DFT results

| formula | symmetry | system | measured | method | remark | result |
|---|---|---|---|---|---|---|
| AlCl adsorbed on Al-terminated θ-CuAl2(001) precovered with 15.7 Al per nm² | - | slab area 1.46 × 10⁻¹⁴ cm² per cell | - | rev-vdW-DF2 | the surface itself rearranges; an adsorbed state may be short-lived | q_Bader(ads) 0.11 e; work function shift upon adsorption 0.42 eV; highest harmonic vibrational frequency of the adsorbate 511 1/cm |
| elementary step CCCC* → 2C2* on RhAl(110) (Al/Rh-terminated) | - | - | - | rev-vdW-DF2 | this method missed its lab check | activation energy (Ea) relative to the adsorbed reactant state 1.29 eV |
| gas-phase dissociative ionization e⁻ + nBuOH → nBu⁺ (rearranged) + OH + 2 e⁻ | - | parent molecule: 1-butanol | - | CCSD(T)//ωB97X-D3(BJ) | - | thermodynamic threshold (T = 0 K) 11.10 eV |
| beta-N4Si3 | P6_3/m | pair made of titanium replacing silicon and a hydrogen interstitial defect, charge -1, atom: Si with 4 N at 1.65 to 1.74 Å, 3.0 Å from the defect | - | DFT (r2SCAN) | - | net Bader charge on Si in the ground state 3.09 e; defect-induced change in the Bader charge on silicon 0.01 e |
| Pca2₁ ZrO2 with 3.12% Ce on the cation sites | - | 0 GPa, Zr31CeO64 quasirandom supercell, single configuration, single domain, 1-axis on the long axis, 3-axis on the polarization vector as defined from cubic fluorite | - | r²SCAN+rVV10 | not checked against measurements | elastic stiffness C11 371 GPa; elastic stiffness C22 385 GPa; elastic stiffness C33 371 GPa; elastic stiffness C23 127 GPa; elastic stiffness C13 111 GPa; elastic stiffness C12 147 GPa |
| free-standing monolayer SnS (puckered) | - | - | - | dielectric-dependent range-separated hybrid r²SCAN | such values missed their lab check | EV relative to E_vac -5.67 eV |
| a-Al2O3 (7.2 OH/nm²) | - | reaction O-H* + MoO2Cl2 → O-MoO2Cl* + HCl at a full inhibitor layer of pivalic acid (bound by tBuCOOH + OH* → C5H9O2* + H2O; 3.6 per nm²), surface cell area 1.11 nm², p = 10 Pa | - | transition-state theory on optB88-vdW//r²SCAN+rVV10 | not checked against measurements; a higher saddle may lie on the way; from a constrained structure, not a true saddle; one patch of a glass that a learned potential made; other bonds change too; the slab has a lower form; the true top may be higher; with estimated vibrations | lg(r_net / s⁻¹) per site, competing pathways excluded, T = 250 °C -23.4; lg(r_net / s⁻¹) per site, competing pathways excluded, T = 400 °C -18.2; lg(r_net / s⁻¹) per site, competing pathways excluded, T = 550 °C -14.9 |
| tetragonal (P42/nmc) ZrO2 with Y on 6.25% of the cation sites and compensating vacancies on 1.56% of the O sites | - | clamped to the polar phase's (111) plane at -3% biaxial strain, in its own lowest orientation, one quasi-random Zr30Y2O63 cell | - | HSE06 on r²SCAN+rVV10 geometries | not checked against measurements; the tetragonal cell is distorted, and is tetragonal only on average | ΔE_HOMO relative to the polar Pca2_1 film, aligned at the anions -0.14 eV; lowest unoccupied level relative to that of the polar Pca21 film, aligned at the anions 0.74 eV |
| bare molybdenum(110) | - | reaction [C4H7O]* + HfCl4 → Cl* + [C4H7O]HfCl3* at a full inhibitor layer of butanal (bound by butanal → C4H7O* + ½ H2; 5.9 per nm²), less one molecule per cell,, 1.54 nm² of surface per supercell | - | optB88-vdW//r²SCAN+rVV10 | not checked against measurements; includes a rearrangement of the surface | ΔE_rxn (separated reactants → adsorbed products) -0.50 eV |
| freestanding HfO2 membrane with (001) faces and 6 cation layers, derived from the antipolar orthorhombic Pbca polymorph | - | planes indexed in a 10.0 × 5.2 × 5.0 Å lattice, strained by -1.5% along both in-plane axes, bare surfaces | - | one-shot HSE06 on r²SCAN+rVV10 orbitals and geometries | this method missed its lab check; the k-mesh can miss a band edge | ionisation energy from the bulk band edge (mean of both faces) 8.55 eV |
| HfZrO4 | Pc | Cu on Hf's site, an ordered alloy, in its lowest form at each charge | - | DFT (r2SCAN) | not checked against measurements | trace of the relaxation volume tensor for q = -3, EF at the VBM 8.4 Å³; ΔV_rel (q = -3, EF = EC) 2.1 Å³; formation energy shift per percent of tensile biaxial (001) strain, q = -3, at EF = EV -83 meV/%; slope of defect formation energy vs. tensile strain, uniaxial stress along [100], charge -3, Fermi level at the valence band edge 24 meV/% |
| H2 on Si0.5Ge0.5(100)-(2×1):H, one H on every dimer atom | - | 0.82 intact molecules per nm² | - | r²SCAN+rVV10 | has an imaginary mode, so may not be a minimum; one random arrangement of the alloy | total Bader charge summed over the adsorbate atoms, net of nuclear charge -0.01 e; vacuum-level change caused by the adsorbate 0.00 eV |
| [RuO(HO2)2(O2)(H2O)] in water | - | trigonal bipyramidal, triplet, ligand bound by 3 O, protonated at O ×2; ligand, in any protonation state: peroxide | - | B3LYP-D4/C-PCM with no outer waters | a ligand is largely a radical, so the oxidation state is only formal | d_min(Ru–O_ligand) 1.869 Å; longest bond length from Ru to the ligand's O 2.035 Å; Ru–O(oxo) bond distance 1.689 Å; Ru–OH2 bond length 2.145 Å |
| amorphous phase of GeS2 | - | reaction S-S + HF → S-F + H-S of one molecule with one S-S bond, at one 2.05 Å bond picked as typical, with the attacked S bonded to 1 S and 1 Ge, and the leaving S to 2 S at an angle of 107° to the bond | - | rev-vdW-DF2 on r²SCAN+rVV10 geometries | the same calculation in r2SCAN+rVV10 missed its lab check on reaction energies; a learned potential made the glass | reaction energy relative to the gas-phase molecule and the pristine glass (negative = exothermic) 1.23 eV |
| amorphous InGaZnO4 | - | O atom (of a hydroxyl; neighbours Zn at 1.98 Å (which has 4 O), In at 2.20 Å (6 O), In at 2.46 Å (6 O); H at 0.980 Å; 0.98 Å from the defect) at interstitial H (charge +1; as a hydroxyl; nearest metals Zn at 2.4 Å, In at 2.7 Å, In at 2.9 Å, Zn at 2.9 Å and In at 2.9 Å) | - | LAK with a full core hole on r²SCAN geometries | such values missed their lab check; a learned potential made the glass; includes a lasting rearrangement of the glass | O K-edge XANES onset shift (same atom, with defect minus without) 1.72 eV; O K-edge absorption centroid shift relative to the same atom without the defect 0.77 eV |
| polar orthorhombic ZrO2 (space group 29) with cation-site Ba at 3.12% and compensating O vacancies on 1.56% of the O sublattice | - | (111) layer strained biaxially by -2%, random alloy modelled by a single Zr31BaO63 SQS, no domain walls, long axis as 1 and polarization direction as 3, fluorite taken as the nonpolar reference | - | DFT (r2SCAN) | not checked against measurements | elastic stiffness C11 384 GPa; elastic stiffness C22 357 GPa; elastic stiffness C33 354 GPa; elastic stiffness C23 119 GPa; elastic stiffness C13 118 GPa; elastic stiffness C12 151 GPa |
| amorphous oxide with a metal composition of In:Ga:Zn = 2:2:1 | - | O atom (bonded to 4 In; 3.46 Å from the defect) at interstitial H (charge -1; as a hydroxyl; nearest metals Ga at 2.7 Å, In at 2.7 Å, In at 2.8 Å, In at 2.9 Å and In at 3.1 Å) | - | HSE06 on r²SCAN geometries | such values missed their lab check; a learned potential made the glass; metals trap two of the electrons, and in HSE06 such forms are almost never as stable as charge +1 | C_Q(¹⁷O) 3.01 MHz |
| In2O3 (amorphous) | - | O atom (bonded to 4 In; 2.40 Å from the defect) at an O vacancy holding two H (charge 0; as two H on metals; the missing O was bonded to 4 In; nearest metals In at 2.0 Å, In at 2.2 Å, In at 2.3 Å, In at 2.6 Å and In at 3.7 Å) | - | DFT (r2SCAN) | such values missed their lab check; a learned potential made the glass | C_Q(¹⁷O) -2.57 MHz; EFG asymmetry parameter η 0.63 |
| H-covered Ge(110) | - | reaction Ge2H6(g) + H* → GeH3* + GeH4(g) (exchange with a surface group; the molecule's Ge atom gives one of its own H atoms to the leaving group, and takes the surface's) at a surface Ge atom, 1.36 nm² cell | - | rev-vdW-DF2//r²SCAN+rVV10 | not checked against measurements | Ea from the adsorbed state 1.35 eV; ΔE‡ measured from the infinitely separated reactants 1.12 eV; backward barrier from the adsorbed products 1.48 eV; overall kinetic barrier for reaction and desorption (largest cumulative climb between any state and a later one) 1.35 eV |
| Si2Y | P6/mmm | - | a = 3.83, c = 4.14 Å (diffraction) | DFT (r2SCAN) | the lattice has imaginary phonons at 295 K in one or more functionals | unit-cell edge length a 4.068 Å; cell length c 3.998 Å |
| rutile TiO2 with 2 Al for Ti and 1 O vacancy in 16 formula units | - | lowest arrangement found, stress-free, space group Fmm2, the ideal rutile cell's axes a ≤ b | - | r²SCAN+rVV10 | this method missed its lab check; functionals disagree on whether it's polar; the cell is polar, so this may be a frozen ferroelectric's response; undoped rutile TiO2 comes out much too soft | soft-mode frequency along the a axis 79 1/cm; soft-mode wavenumber along b 79 1/cm; ω_soft (E ∥ c) 34 1/cm; proportion of the ionic dielectric response along a arising from the soft phonon 0.48; soft-mode fraction of the ionic dielectric constant along b 0.48; proportion of the ionic dielectric response along c arising from the soft phonon 0.84 |
| the reaction Ru(Me-amd)(CO)2* → Ru(Me-amd)(CO)* + CO* on Ru(10-15) | - | Me-amd: N,N'-dimethylacetamidinate | - | RPBE//rev-vdW-DF2 | this method puts whole depositions too far uphill | ΔE_rxn (species adsorbed separately) -0.20 eV |
| amorphous SiO2 with a surface OH density of 4.1 nm⁻² | - | band of the antisymmetric Si-O stretch of O bonded to two Si (one mode per cell) at the reacting site after the step O-H* + SiMe3Cl → O-SiMe2Cl* + CH4, computational cell 1.5 nm² in area | - | rev-vdW-DF2 | not checked against measurements; one small patch, and a learned potential made the glass; the product may have lower forms | per-cell infrared absorption intensity for light polarized normal to the surface 220 km/mol |
| gaseous SnClI⁻ | - | doublet, anion of: chloroiodotin | - | ωB97X-D3(BJ) | - | ω_1 (harmonic, 3 modes in ascending order) 76 1/cm; ω_2 (harmonic, 3 modes in ascending order) 169 1/cm; ω_3 (harmonic, 3 modes in ascending order) 282 1/cm |